DFT results

silver(II) fluoride (space group No. 64) was studied in HSE06+D3(BJ), where its mean atomic volume equals 14.5 Å3/atom. Measurements on AgF2 (Pbca) find a volume of 13.80 Å³/atom (diffraction). Zr8Pt4Zn3Hg (space group No. 71) was studied in MACE-MPA-0 (machine-learned potential), where its lowest q = 0 optical phonon frequency ν_opt (minus sign if imaginary) equals -32.86 1/cm. Within SCAN0, AgCd2GaS4 (space group No. 121) is found to have a calculated lowest direct band-gap energy E_dir of 2.962 eV. In experiments on AgCd2GaS4 (Pmn21), the band gap is 2.28 eV (single crystal, 297 K, optical absorption edge). Sn2ZrO4 (space group No. 135) was studied in B3LYP, where its calculated lowest direct band-gap energy E_dir equals 3.448 eV, its Hill-averaged shear modulus GH equals 23.59 GPa, its E_Hill equals 62.15 GPa, its C11 equals 64.40 GPa, its C12 equals 54.79 GPa and its C13 equals 29.99 GPa.